Calculated properties

LDA predicts that Tl2TeCl6 (space group Fm-3m) (under uniaxial strain of -2% in the [001] direction) has a cell volume per atom of 25.6 Å3/atom. In the lab, unstrained Tl2TeCl6 (Fm-3m) shows a volume of 28.68 Å³/atom (diffraction).